{"compound": "rhombohedral AlBi2GaO6", "space_group": "No. 146", "method": "WC", "calculated band gap [eV]": 2.86}
{"compound": "hexagonal ordered Si0.5Ge0.5(10-10)", "space_group": "No. 186", "system": "film thickness: 13.6 Å, termination: H", "method": "PBEsol", "calculated band gap [eV]": 0.52, "experimental value": "Si0.5Ge0.5 (alloy, amorphous): optical gap = 1.43 eV (film, hydrogenated a-Si,Ge:H, about 50 at.% Ge, magnetron sputtered, Tauc plot)"}
{"compound": "monoclinic CN3Nb3SiZr2", "space_group": "No. 8", "method": "r²SCAN", "calculated band gap [eV]": 0.00}
{"compound": "alpha-gallia(0001)", "space_group": "No. 167", "system": "4.5 Å thick layer", "method": "HSE06@PBE", "calculated band gap [eV]": 4.11, "experimental value": "bulk Ga2O3 (α, corundum, R-3c): band gap = 5.1 eV"}
{"compound": "monoclinic Bi2S3Sb2Se3", "space_group": "No. 8", "method": "HSE06", "calculated band gap [eV]": 0.45}
{"compound": "orthorhombic nickel monosilicide(100)", "space_group": "No. 59", "system": "8.8 Å thick layer", "method": "r²SCAN", "calculated band gap [eV]": 0.00, "experimental value": "bulk NiSi (Pnma): band gap = 0 eV (metallic, no gap)"}
{"compound": "SnSeS", "space_group": "Imma", "method": "HSE06@PBE", "calculated band gap [eV]": 1.07, "experimental value": "SnSeS (alloy, P-3m1): band gap = 1.59 eV (nanostructure, diffuse reflectance)"}
{"compound": "monoclinic ordered SnS0.5Te0.5(010)", "space_group": "No. 8", "system": "4.3 Å thick layer", "method": "HSE06", "calculated band gap [eV]": 1.62}
{"compound": "ZrSnS4", "system": "sheet", "method": "r²SCAN", "calculated band gap [eV]": 0.62}
{"compound": "AlSb", "space_group": "F-43m", "system": "(110) surface, 8.7 Å film", "method": "HSE06@PBE", "calculated band gap [eV]": 1.23, "experimental value": "bulk AlSb (F-43m): band gap = 1.62 eV (300 K)"}
{"compound": "tetragonal AgAl6AuLa2", "space_group": "No. 99", "method": "vdW-DF-cx", "calculated band gap [eV]": 0.00}
{"compound": "monoclinic ordered CdS0.5Se0.5", "space_group": "No. 8", "method": "PBEsol0", "calculated band gap [eV]": 1.92}
{"compound": "HfZrO4", "space_group": "I41/a", "method": "rev-vdW-DF2", "calculated band gap [eV]": 4.30}
{"compound": "SnGeSeTe", "space_group": "R3m", "system": "(11-20) surface, 8.4 Å film", "method": "HSE06@PBE", "calculated band gap [eV]": 0.96}
{"compound": "trigonal C3Ge3Si2", "space_group": "No. 156", "method": "PW91", "calculated band gap [eV]": 0.00}
{"compound": "rhombohedral Al2GaO6Y", "space_group": "No. 146", "method": "HSE06@PBE", "calculated band gap [eV]": 5.78}
{"compound": "orthorhombic calcium diantimonide(100)", "space_group": "No. 63", "system": "4.6 Å thick layer", "method": "PBEsol", "remark": "doubtful: the gap is so narrow that the bands may be crossed or inverted", "calculated band gap [eV]": 0.08, "experimental value": "bulk CaSb2 (P21/m): band gap = 0 eV (a metal, no gap)"}
{"compound": "rhombohedral AlGaO3", "space_group": "No. 161", "method": "WC", "calculated band gap [eV]": 3.88, "experimental value": "AlGaO3 (alloy, R-3c): band gap = 6.45 eV (film, XPS energy-loss onset)"}
{"compound": "gallium(III) phosphide", "method": "PBE0@PBE", "calculated band gap [eV]": 2.87, "experimental value": "band gap = 2.2 eV"}
{"compound": "CuPt-ordered GaAlAs2", "space_group": "R3m", "system": "(11-20) surface, 12.2 Å film", "method": "HSE06@PBE", "calculated band gap [eV]": 1.60}
{"compound": "rhombohedral AlCScTe(11-20)", "space_group": "No. 160", "system": "15.2 Å thick layer", "method": "PBE", "calculated band gap [eV]": 0.50}
{"compound": "rhombohedral C2SiZr", "space_group": "No. 160", "method": "HSE06", "calculated band gap [eV]": 1.71}
{"compound": "PtSnTe4", "system": "(110) surface slab, slab thickness ca. 11 Å, Miller indices {100} referred to the underlying cubic lattice", "method": "BLYP", "remark": "doubtful: the gap is so narrow that the bands may be crossed or inverted", "calculated band gap [eV]": 0.07}
{"compound": "Cu3Sn", "system": "(0001) surface slab, thickness ≈ 8 Å, Ir substituted for the outermost Sn", "method": "PBE", "calculated band gap [eV]": 0.00}
{"compound": "CsInSe3", "space_group": "P21/c", "method": "HSE06@PBE", "calculated band gap [eV]": 2.31}
{"compound": "tetragonal cadmium(II) chloride", "space_group": "No. 115", "method": "PBE0@PBE", "calculated band gap [eV]": 5.03, "experimental value": "CdCl2 (phase not stated): band gap = 6.7 eV (35 K, approximate, onset of interband transition above exciton peak, reflectance)"}
{"compound": "tetragonal BrCl4Cs2ITi(100)", "space_group": "No. 107", "system": "7.4 Å thick layer", "method": "B3LYP", "calculated band gap [eV]": 3.02}
{"compound": "monoclinic CdNb2O7Zn", "space_group": "No. 5", "method": "rVV10+U", "calculated band gap [eV]": 3.11}
{"compound": "cinnabar-type cadmium(II) telluride(10-10)", "system": "17.0 Å thick layer", "method": "HSE06@PBE", "calculated band gap [eV]": 1.28, "experimental value": "bulk CdTe (phase not stated): band gap = 1.5 eV (unstressed)"}
{"compound": "paradamite (AsHO5Zn2)", "method": "revTPSS", "calculated band gap [eV]": 2.63}
{"compound": "tetragonal Ge2NiPd2Ru(001)", "space_group": "No. 115", "system": "19.2 Å thick layer", "method": "LDA", "calculated band gap [eV]": 0.00}
{"compound": "monoclinic ordered Hf0.5Ti0.5S2", "space_group": "No. 10", "system": "atomically thin sheet, thickness of 2 layers", "method": "LDA", "calculated band gap [eV]": 0.29}